First-principles data

* ScAl3O6 (R3): MACE-MPA-0 (machine-learned potential) Hill-averaged shear modulus GH 112.4 GPa, E_VRH 285.0 GPa, elastic stiffness constant C11 392.9 GPa, elastic stiffness constant C12 158.7 GPa, elastic stiffness constant C13 107.2 GPa, elastic stiffness constant C33 325.2 GPa
* WZ AlAs: GFN1-xTB (tight binding) Hill-averaged shear modulus GH 27.42 GPa, E_VRH 72.38 GPa, energy per atom referenced to the P63/mmc structure 40.80 meV per atom; vs expt.: AlAs (F-43m): shear modulus 42.4 GPa, Young's modulus 116 GPa
* HfSi₂Ge₃ (I-4m2): MACE-MPA-0 (machine-learned potential) (remark: doubtful: it relaxed to a cell whose proportions differ from the given one's by over 8%) Hill-averaged shear modulus GH 9.99 GPa, E_VRH 28.41 GPa, elastic stiffness constant C11 82.12 GPa, elastic stiffness constant C12 33.85 GPa, elastic stiffness constant C13 58.15 GPa, elastic stiffness constant C33 111.3 GPa
* cubic PbCsI₃: PET-OMAD-S (machine-learned potential) Hill-averaged shear modulus GH 6.78 GPa, E_VRH 17.88 GPa, elastic stiffness constant C11 42.30 GPa, elastic stiffness constant C12 3.47 GPa, elastic stiffness constant C44 2.73 GPa
* HgZn₂STe₂ (P3m1): GGA-PBE Hill-averaged shear modulus GH 16.72 GPa, E_VRH 44.43 GPa, elastic stiffness constant C11 64.84 GPa, elastic stiffness constant C12 32.03 GPa, elastic stiffness constant C13 28.23 GPa, elastic stiffness constant C33 84.69 GPa
* TiO (Pm-3m): PET-OMat-S (machine-learned potential) Hill-averaged shear modulus GH 124.8 GPa, E_VRH 313.1 GPa, elastic stiffness constant C11 445.6 GPa, elastic stiffness constant C12 96.12 GPa, elastic stiffness constant C44 99.33 GPa, Poisson's ratio (Voigt–Reuss–Hill average) 0.255
* Sn₂CuAg₅ (Pm): SevenNet-0 (machine-learned potential) Hill-averaged shear modulus GH 11.41 GPa, E_VRH 32.64 GPa
* LuY₃La₂O₉ (Cm): SevenNet-0 (machine-learned potential) Hill-averaged shear modulus GH 46.54 GPa, E_VRH 124.1 GPa, Poisson's ratio (Voigt–Reuss–Hill average) 0.333, polycrystalline longitudinal sound velocity 5.375 km/s, transverse sound velocity vt of the polycrystalline aggregate 2.688 km/s, Debye temperature from elastic wave velocities 365.3 K
* ordered Ti₀.₅Zr₀.₅O₂ (Cmmm), at p = 5 GPa: GGA-PBEsol Hill-averaged shear modulus GH 99.96 GPa, E_VRH 263.7 GPa; vs expt.: Ti0.5Zr0.5O2 (alloy, Pbcn): Young's modulus 161 GPa (impulse excitation on ceramics of several porosities)
* Zn₂Mg₂S₃Te (P3m1): PET-OMat-S (machine-learned potential) Hill-averaged shear modulus GH 21.51 GPa, E_VRH 56.57 GPa, elastic stiffness constant C11 78.59 GPa, elastic stiffness constant C12 35.52 GPa, elastic stiffness constant C13 32.78 GPa, elastic stiffness constant C33 101.4 GPa
* CoFe₅Mn (Cm): SevenNet-l3i5 (machine-learned potential) Hill-averaged shear modulus GH 58.13 GPa, E_VRH 155.6 GPa
* ordered InP₀.₅As₀.₅ (F-43m): PET-OMAD-S (machine-learned potential) Hill-averaged shear modulus GH 28.20 GPa, E_VRH 72.93 GPa, max. Γ phonon freq. (computed cell) 312.3 cm-1, ΔE relative to the R3m configuration 0.004 meV per atom, Poisson's ratio (Voigt–Reuss–Hill average) 0.293, Vickers hardness (empirical model) 4.258 GPa